First-principles data

r2SCANh predicts that chalcopyrite AgAlS<sub>2</sub> [No. 122] has a calculated E<sub>gap</sub> of 3.18 eV. In the lab, it shows a band gap of 3.13 eV (single crystal, room-temperature gap).
r2SCAN+U+rVV10 predicts that ZnMnCl4 [Cmcm] has a calculated E<sub>gap</sub> of 3.85 eV.
DD-r2SCANH with spin-orbit coupling predicts that cubic Rb<sub>2</sub>KGaF<sub>6</sub> has a calculated E<sub>gap</sub> of 12.29 eV.
HSE06 gives Ca<sub>2</sub>PBr [No. 166] a calculated E<sub>gap</sub> of 2.30 eV.
HSE06 predicts that ZrICl<sub>2</sub> [No. 59] has a calculated E<sub>gap</sub> of 0.99 eV.
r2SCAN gives Ca<sub>2</sub>LaNbO<sub>6</sub> [No. 4] a calculated E<sub>gap</sub> of 4.13 eV.
PBE gives LaSc<sub>2</sub>Al<sub>6</sub> [No. 141] a calculated E<sub>gap</sub> of 0.00 eV.
r2SCANh predicts that La<sub>7</sub>B<sub>2</sub>N<sub>9</sub> [No. 143] has a calculated E<sub>gap</sub> of 1.45 eV.
r2SCAN+rVV10 gives BiPuTe [No. 139] a calculated E<sub>gap</sub> of 0.00 eV.
HSE06 with spin-orbit coupling predicts that CuAlS<sub>2</sub> [No. 115] has a calculated E<sub>gap</sub> of 2.75 eV. In the lab, CuAlS2 (chalcopyrite, I-42d) shows a band gap of 3.46 eV.
r2SCAN gives Y<sub>6</sub>NiIn<sub>2</sub> [No. 71] a calculated E<sub>gap</sub> of 0.00 eV.
GW (G0W0@r2SCAN) predicts that Na<sub>3</sub>AlF<sub>6</sub> [No. 225] has a calculated E<sub>gap</sub> of 11.49 eV.
HSE06 gives WF<sub>3</sub> [No. 167] a calculated E<sub>gap</sub> of 3.53 eV.
HSE06 predicts that K<sub>2</sub>SnO<sub>2</sub> [No. 19] has a calculated E<sub>gap</sub> of 3.14 eV.
HSE06 gives KCrSe [No. 63] a calculated E<sub>gap</sub> of 2.35 eV.
PBE predicts that DyPtGe [No. 62] (remark: 4f levels left out) has a calculated E<sub>gap</sub> of 0.00 eV.